1. FeCo3 (space group P-3m1, trigonal), (10-10) slab, film thickness 6.4 Å: PBEsol+DMFT largest persistent d-electron local moment in the paramagnet 2.327 Bohr magnetons, instantaneous d-shell moment (maximum over sites) 2.641 Bohr magnetons
2. InSeO3F (space group P21/m), (010) surface, 10.2 Å film: HSE06 VBM depth below vacuum 7.88 eV
3. Pd3Ag7 (space group P-1, triclinic), Cd_Ag center (site 3 of 4), 1 out of 21: HSE06 near-Fermi-level density of states (DOS, window half-width ≈ 0.4 eV) 0.226 states/eV per atom
4. ZrTi6Ge4 (space group R-3m), (0001) surface, 21.1 Å film: r²SCAN work function Φ 4.66 eV
5. Sn3Ge3Si8 (space group R3m), neutral Ge vacancy (site 1 of 3), 42-atom cell, from the pure elements: LDA (remark: doubtful: it includes the strain energy of another functional's geometry) E_f 3.74 eV
6. HfTa2Nb3N6 (space group P-6m2, hexagonal), Zr_Ta center, 1 out of 8: r²SCAN ΔE_sub -1.09 eV
7. RhAl8 (space group I4/mmm): SCAN+rVV10 near-Fermi-level density of states (DOS, window half-width ≈ 0.2 eV) 0.460 states/eV per atom
8. anatase TiO2 (space group I4_1/amd, tetragonal), (110) slab, film thickness 4.0 Å: WC VBM depth below vacuum 6.01 eV [expt.: TiO2 (anatase, I41/amd): ionisation energy = 7.3 eV (valence band maximum relative to vacuum)]
9. MnFe6Ga (space group P-6m2, hexagonal), Ga_Fe^{×} center (site 2 of 2), relative to the pure elements, supercell of 24 atoms: r²SCAN+rVV10 (remark: doubtful: it includes the strain energy of another functional's geometry) E_f -0.56 eV
10. Zr2TiS4Se2 (space group Cm, monoclinic), sheet, number of layers: 1: r²SCAN+D3(BJ) (remark: doubtful) VBM depth below vacuum 6.12 eV
11. Ni6AlTe2 (space group Cm): N12 near-Fermi-level density of states (DOS, window half-width ≈ 0.4 eV) 0.710 states/eV per atom
12. Ca2MgO3 (space group P-3m1, trigonal): MACE-MPA-0 (machine-learned potential) elastic stiffness coefficient c44 78.55 GPa, ν_VRH 0.231, longitudinal sound speed in the polycrystalline material 8.008 km s⁻¹, isotropic aggregate V_S 4.737 km s⁻¹, Debye temperature from elastic wave velocities 671.8 K
13. Zr12AlIn5N6 (space group P-62m, hexagonal): PET-OMat-S (machine-learned potential) isotropic shear modulus μ (Hill approximation) 67.30 GPa, Young's modulus E in the Hill approximation 171.0 GPa, largest normal-mode wavenumber at the simulation cell's Brillouin-zone center 499.1 1/cm, ΔE_mix vs. P63/mmc Zr2InN and P63/mmc Zr2AlN 5.017 meV/atom, ν_VRH 0.270, longitudinal sound speed in the polycrystalline material 5.513 km s⁻¹
14. YSc3In2N6 (space group P2/m, monoclinic), Sc_In^{×} center, relative to the pure elements, supercell of 24 atoms: AM05 (remark: doubtful: it includes the strain energy of another functional's geometry) E_f -4.60 eV
15. MoSTe (space group Pnma): r²SCAN+D3(BJ) cell parameter a 13.91 Å, unit-cell parameter b 3.340 Å, c 5.729 Å
16. TlGaF6 (space group R-3, rhombohedral), Zn_Ga center, 1 out of 4: r²SCAN total spin moment per cell 1 Bohr magnetons, maximum site-projected spin moment 0.247 Bohr magnetons
17. InSb (space group P3m1), Au substituting for In, 1 in 18: r²SCAN cell parameter a 4.593 Å, c 7.619 Å, ⟨d⟩ from the doped site to its 4 NNs 2.685 Å, relative change in volume per atom -1.216 %
18. Ti6In2N (space group Fm-3m, cubic), (111) slab, film thickness 19.1 Å: PBEsol work function Φ 4.51 eV
19. Mg5Se4Te (space group I4/m, tetragonal): HSE06 enthalpy of formation -1.29 eV atom⁻¹
20. Mg2Pd3Sn2 (space group R3m, rhombohedral), Cd_Pd center (site 2 of 3), 1 out of 12: PBEsol near-Fermi-level density of states (DOS, window half-width ≈ 0.4 eV) 0.374 states/eV per atom
21. Ge (space group P4_32_12, tetragonal), Pd_Ge center (site 1 of 2), 1 out of 48: SevenNet-l3i5 (machine-learned potential) ΔE_sub 0.09 eV
22. AgNCO (space group P21/m): r²SCAN+D3(BJ) unit-cell parameter b 5.825 Å, c 5.767 Å [expt.: a = 5.474, b = 6.378, c = 3.417 Å (neutron powder diffraction, on the paper's own axes)]
23. MgCdSeTe (space group R3m, rhombohedral), (11-20) slab, film thickness 8.8 Å: PBEsol theoretical band-gap energy 1.94 eV
24. Ni7As2Te (space group I4/mmm): PBEsol frequency of the lowest Γ-point optical mode (negative values denote imaginary frequencies) 86.74 1/cm